Calculated properties

- cubic perovskite SrTiO3, biaxial ε_∥ = +3%, (001) plane: DFT (PBE) (remark: without LO-TO splitting) highest zone-center phonon 505 cm-1 [experiment: unstrained SrTiO3 (cubic perovskite, Pm-3m): highest zone-centre phonon = 546 cm⁻¹ (earlier experimental reports)]
- PtNiCo3 (space group P3m1, no. 156): EAM (force field) (remark: without LO-TO splitting) highest zone-center phonon 331 cm-1
- α-Ga2O3, biaxial ε_∥ = +1%, (0001) plane: GFN1-xTB (tight binding) (remark: without LO-TO splitting) highest zone-center phonon 529 cm-1 [experiment: Ga2O3 (corundum, R-3c): highest zone-centre phonon = 686.7 cm⁻¹ (film, Raman scattering)]
- GaBN2 (space group P3m1, no. 156): AM05 (remark: without LO-TO splitting) highest zone-center phonon 1064 cm-1
- ordered Zr0.5Ti0.5O2 (space group P-4m2, no. 115): rigid-ion Morse (force field) (remark: without LO-TO splitting) highest zone-center phonon 940 cm-1 [experiment: Zr0.5Ti0.5O2 (zirconium titanate, Zr/Ti disordered, Pbcn): highest zone-centre phonon = 790 cm⁻¹ (powder, Raman spectroscopy)]
- Ru3Rh (space group P-6m2, no. 187), -1.5% biaxial strain parallel to (0001), zero out-of-plane strain: PET-MAD-S 1.6 (machine-learned potential) (remark: without LO-TO splitting) highest zone-center phonon 250 cm-1
- beta-PbF2: DFT (PBE) (remark: without LO-TO splitting) highest zone-center phonon 240 cm-1 [experiment: highest zone-centre phonon = 257 cm⁻¹ (300 K, Raman scattering)]
- Se (space group P3121), +2% uniaxial strain along [11-20]: PBE+D3(BJ) (remark: without LO-TO splitting) highest zone-center phonon 205 cm-1 [experiment: unstrained Se (trigonal, P3121): highest zone-centre phonon = 29.5 meV (A1 mode, Raman)]
- zincblende MgS: DFT (PBEsol) (remark: without LO-TO splitting) highest zone-center phonon 333 cm-1 [experiment: MgS (Fm-3m): highest zone-centre phonon = 240 cm⁻¹ (infrared spectroscopy)]
- cubic Li3Bi (space group Fm-3m), -1.5% uniaxial strain along [111]: PBE+D3(BJ) (remark: without LO-TO splitting) highest zone-center phonon 382 cm-1
- La2Si2O7 (space group Fd-3m, no. 227), under uniaxial strain of -1.6% in the [001] direction: r2SCAN+rVV10 (remark: without LO-TO splitting) highest zone-center phonon 686 cm-1
- wurtzite CdSe, +2.4% biaxial strain parallel to (0001), zero out-of-plane strain: PET-OMAD-S (machine-learned potential) (remark: without LO-TO splitting) highest zone-center phonon 172 cm-1
- SnTiO2Se (space group Pmm2, no. 25): DFT (LDA) (remark: without LO-TO splitting) highest zone-center phonon 751 cm-1
- InAlO3 (space group R3c, no. 161): DFT (PBE) (remark: without LO-TO splitting) highest zone-center phonon 656 cm-1
- BeZnS2 (space group P3m1, no. 156), biaxial ε_∥ = -1.5%, (0001) plane: DFT (PBE) (remark: without LO-TO splitting) highest zone-center phonon 556 cm-1
- AlBAs2 (space group R3m, no. 160): PW91 (remark: without LO-TO splitting) highest zone-center phonon 620 cm-1
- NbRuCoAl (space group P4mm, no. 99), +2% [001] uniaxial strain, lateral dimensions fixed: DFT (PBEsol) (remark: doubtful: differences from other cells or methods may come from unequal k-meshes, smearings or other settings; without LO-TO splitting) highest zone-center phonon 358 cm-1
- zinc-blende GaAs (space group F-43m), -4.5% uniaxial strain along [111], other dimensions held: bond-order (force field) (remark: without LO-TO splitting) highest zone-center phonon 323 cm-1 [experiment: unstrained GaAs (F-43m): highest zone-centre phonon = 267.5 cm⁻¹ (zone-centre TO phonon)]
- Rb3Sb2Cl9 (space group P321), on the lattice of Cs3Sb2Cl9: DFT (PBEsol) (remark: without LO-TO splitting) highest zone-center phonon 297 cm-1
- LaPtAl3 (space group I4mm): PET-MAD-S 1.6 (machine-learned potential) (remark: without LO-TO splitting) highest zone-center phonon 316 cm-1
- CdZnTe2 (space group P3m1): DFT (PBEsol) (remark: without LO-TO splitting) highest zone-center phonon 175 cm-1
- PbI2, nanosheet: PBE+D3(BJ) (remark: without LO-TO splitting) highest zone-center phonon 126 cm-1
- ScGa2Al3N6 (space group Cm, no. 8): MACE-MPA-0 (machine-learned potential) (remark: without LO-TO splitting) highest zone-center phonon 716 cm-1
- GdLaO3 (space group P3m1): MACE-MPA-0 (machine-learned potential) (remark: without LO-TO splitting) highest zone-center phonon 458 cm-1